compound, space group, system, method, calculated energy band gap [eV], experiment
ZrSiO4, #216, lattice parameters set to TiSiO4 values, r²SCAN0, 7.53, unstrained ZrSiO4 (I41/amd): band gap = 7.1 eV (estimate from synchrotron-excited luminescence spectra)
Mg2NiO3, #164, -, HSE06, 5.08, -
Ba3Be3As2PH3, #146, -, evGW0@r²SCAN, 2.36, -
Fr2Tl2I3Br, Pm, -1% uniaxial strain along [001], LC-ωPBE, 8.27, -
LaPt2Al3, P6/mmm, -, r²SCAN+SOC, 0.00, -
bct Si, I4/mmm, "+1.5% uniaxial strain along [001], other dimensions held", SCAN0, 1.53, "unstrained Si (diamond, Fd-3m): band gap = 1.11 eV (298 K)"
LaSc2Ga3, P4/mmm, +0.8% biaxial strain in the (001) plane, HISS, 0.00, -
LaTaO4, #88, -, HSE06, 6.37, -
Zr4InB2S, #187, -, LDA, 0.00, -
alpha-LiAlO2, R-3m, -, GW (G₀W₀@r²SCAN), 9.60, -
W2Nb2CN3, #38, -, r2SCAN, 0.00, -
Be4Se3O, #215, lattice parameters set to Be4S3O values, r²SCAN0+SOC, 3.30, -
KNa2Au3P2, R-3m, +4.5% shear strain between [1-100] and [0001], HSE06, 0.87, -
ordered Cs0.5K0.5HI2, #97, -, SOGGA11-X, 6.00, -
Sb4GaPAs4, #160, lattice parameters set to In4GaPAs4 values, r2SCAN, 0.00, -
Mg3ZnTe4, I-42m, -, HSE06, 2.92, -
Cu2SiS3, #44, -, MS1, 0.49, Cu2SiS3 (phase not stated): band gap = 2.56 eV
ordered SrSe0.25Te0.75, #65, -, CAM-B3LYP, 5.24, -
In3Ga3As4P2, P3m1, -, TASK, 0.87, -
AgSbO2, C2/c, -, DD-r²SCANH, 2.69, -
Ni2CuAl3, #164, -, HSE12s, 0.00, -
ordered CdGe0.5Si0.5As2, #82, -, HSE06, 0.92, -
ScGe, Pnma, -, HSE06, 0.00, -
Sr3Zn3BiAs2H3, #146, pressure: 5 GPa, PBEsol, 0.95, -